Computed values

When T′-Pr₂CuO₄ (biaxially strained by +2.4% in the (001) plane, cell otherwise fixed) is calculated with r2SCAN, the magnetic moment is 0.5 μB per atom.

When GaAlN₂ (space group Pmn2₁) is calculated with LDA, the electron effective mass is 0.25 electron masses.

We ran PBEsol on Sb₂GaP₃ (space group Imm2) and found that its volume is 21 Å³ per atom.

Experimentally, MnPt3 (Pm-3m) has a volume of 14.83 Å³/atom (diffraction). When L12 MnPt₃ (space group Pm3̄m) is calculated with PET-OMat-S (machine-learned potential), the volume is 15 Å³ per atom.

We ran LAK on BaSrO₂ (space group R3̄m) and found that its calculated smallest direct gap is 2.928 eV.

When In₂AuSb₃ (space group Cm) (chemically ordered, Cm) is calculated with PBEsol, the density is 6.735 g/cm³, the mean distance to the nearest neighbour is 2.720 Å, the lattice constant a is 7.831 Å, the lattice constant b is 13.48 Å, the lattice constant c is 7.876 Å and the β of the conventional cell is 110.0 °.

When In₂GaAs₂Sb (space group Imm2) is calculated with r2SCAN (remark: without LO-TO splitting), the highest zone-center phonon is 248 cm⁻¹.

When Ge₃Si₃N₈ (space group R3) (biaxially strained by -3.6% in the (0001) plane, cell otherwise fixed) is calculated with HSE06@PBE, the calculated smallest direct gap is 5.160 eV.